Simulation summary

1. NbW2S3Te3 (space group Cm), +1.2% biaxial strain in the (100) plane: r2SCAN+D3(BJ) lattice constant a 13.59 Å, lattice constant b 3.457 Å, lattice constant c 10.58 Å, density 7.570 g/cm³, mean distance to the nearest neighbour 2.504 Å, shortest distance from S to its first shell of neighbours 2.380 Å
2. wurtzite mercury telluride: PBEsol lattice constant a 4.603 Å, lattice constant c 7.553 Å, density 7.866 g/cm³, mean distance to the nearest neighbour 2.822 Å [measured: HgTe (F-43m): density = 8.079 g/cm³ (single crystal, 290 K)]
3. orthorhombic Ti2I5Br (space group #38): HSE06+D3 lattice constant a 6.341 Å, lattice constant b 12.78 Å, lattice constant c 7.183 Å, density 4.622 g/cm³, mean distance to the nearest neighbour 2.683 Å, shortest distance from Br to its first shell of neighbours 2.515 Å
4. SnSbSe2 (space group P21/m), -1.5% biaxial strain in the (001) plane: r²SCAN lattice constant a 4.981 Å, lattice constant b 4.054 Å, lattice constant c 11.31 Å, density 5.798 g/cm³, mean distance to the nearest neighbour 2.650 Å, shortest distance from Sn to its first shell of neighbours 2.723 Å
5. monoclinic Ba2Hf2ZrO8 (space group #12): r²SCAN lattice constant a 12.55 Å, lattice constant b 6.533 Å, lattice constant c 5.555 Å, density 6.620 g/cm³, mean distance to the nearest neighbour 2.148 Å, β of the conventional cell 110.4 °
6. FeRuGa (space group Amm2): PBEsol lattice constant a 4.106 Å, lattice constant b 2.935 Å, lattice constant c 12.41 Å, density 10.06 g/cm³, mean distance to the nearest neighbour 2.492 Å
7. alpha-yttrium disilicate, +1% uniaxial strain parallel to [001]: r²SCAN lattice constant a 6.581 Å, lattice constant b 6.629 Å, lattice constant c 12.15 Å, density 4.351 g/cm³, mean distance to the nearest neighbour 1.733 Å, shortest distance from Y to its first shell of neighbours 2.192 Å [measured: Y2Si2O7 (P-1): a = 6.587, b = 6.639, c = 12.032 Å (X-ray powder diffraction, on the paper's own axes); unstrained Y2Si2O7 (α, P-1): density = 4.18 g/cm³ (theoretical (X-ray) density)]
8. trigonal PdAuAl2 (space group #164): r²SCAN lattice constant a 3.826 Å, lattice constant c 5.490 Å, density 8.528 g/cm³, mean distance to the nearest neighbour 2.578 Å, shortest distance from Au to another atom 2.648 Å